* NbTiN2 (space group P4/mmm), +1% biaxial strain in the (100) plane: PBEsol average volume per atom 10.1 Å³ per atom
* cubic AlSc₂Mg (space group Fm3̄m): r²SCAN average volume per atom 20.8 Å³ per atom
* monoclinic Zn₄Cd₂S₃Te₃ (space group Cm), +3% biaxial strain in the (001) plane: r²SCAN average volume per atom 26.4 Å³ per atom
* trigonal AlAgS₂ (space group P3m1): WC average volume per atom 18.0 Å³ per atom; vs observed: volume = 18.14 Å³/atom (diffraction)
* trigonal MnHgSSe (space group P3m1): WC (remark: not the ground state) average volume per atom 25.5 Å³ per atom
* rhombohedral HfTi₃CP₃ (space group R3m), -1.5% uniaxial strain along [0001]: PBE average volume per atom 14.6 Å³ per atom
* Ba2ZrTiO6 (space group P4/mmm), +1% uniaxial strain along [110]: rigid-ion Morse (force field) average volume per atom 13.9 Å³ per atom
* monoclinic Mg₂SiGeO₆ (space group Cm): SevenNet-l3i5 (machine-learned potential) average volume per atom 10.8 Å³ per atom